Computed values

Al2MnAg [P4/mmm] | DFT (PBE) | theoretical density 6.063 g cm⁻³ | average nearest-neighbour interatomic distance 2.636 Å | unit cell dimension a 2.800 Å | lattice constant c 7.574 Å | average nearest-neighbor distance at the 12-coordinate Ag site 2.872 Å
tetragonal Fe2BaAs2 [I4/mmm, No. 139] | DFT (PBEsol) | N(E) within ~0.2 eV of E_F 0.628 states/eV per atom
ordered LiTa0.5Nb0.5O3 [R3, No. 146] | DFT (r2SCAN) | E_form -2.83 eV atom⁻¹
B2 MnNi [Pm-3m, No. 221], -1.5% [111] uniaxial strain | DFT (PBEsol) | N(E) within ~0.2 eV of E_F 0.786 states/eV per atom | ⟨v_F⟩ 3.412 10⁵ m/s | spin polarization near the Fermi level -61.69 % | maximum local spin moment 3.318 μB | E_strain 2.702 meV per atom | axial stress under uniaxial loading (tensile positive) -4.713 GPa
PdPtRb4F12 [R-3m, No. 166], external pressure of 6 GPa | DFT (PBE) | atomic volume 15.3 Å³ per atom
CdHgSe2 [P-4m2] | DFT (LDA) | atomic volume 27.6 Å³ per atom
PdAg3 [I4/mmm], +1.5% uniaxial strain along [001] | DFT (PBE) | atomic volume 17.1 Å³ per atom
HfTi2SiO8 [C2/m], +2% biaxial strain in the (001) plane, other dimensions held | DFT (PBE) | directional harmonic mean hole mass ⟨1/m_h*⟩⁻¹ 2.463 m_e | E_strain 12.86 meV per atom | half-trace of the in-plane stress tensor (compression negative) 9.922 GPa
CoNi3SiPb3 [Pm, No. 6] | DFT (LDA) (remark: doubtful: it includes the strain energy of another functional's geometry) | E_form 0.06 eV atom⁻¹
ordered Sn0.125Si0.875C [Pm, No. 6] | PET-OMAD-S (machine-learned potential) | E_form -0.08 eV atom⁻¹
Ba3V2O7 [I4/mmm] | DFT (r2SCAN) | maximum local spin moment 0.940 μB
MoWNbSi6 [Fmm2, No. 42], (001) plane strained biaxially by +2.4%, remaining dimensions unchanged | DFT (PBE) | N(E) within ~0.2 eV of E_F 0.310 states/eV per atom | E_strain 24.28 meV per atom | half-trace of the in-plane stress tensor (compression negative) 11.11 GPa
TaMo3S8 [Pmm2] | DFT (LDA) | N(E) within ~0.4 eV of E_F 0.227 states/eV per atom
In3AuP4 [Pmmm] | PET-MAD-S 1.6 (machine-learned potential) | atomic volume 20.8 Å³ per atom
Cr3Si [Pm-3n, No. 223], (111)-plane biaxial strain: -3.6% | LAK | atomic volume 11.0 Å³ per atom; vs measured: unstrained Cr3Si (Pm-3n): volume = 11.81 Å³/atom (diffraction)
Al7P3As2Sb2 [R3m, No. 160], (0001)-plane biaxial strain: -1.5% | DFT (r2SCAN) | atomic volume 23.0 Å³ per atom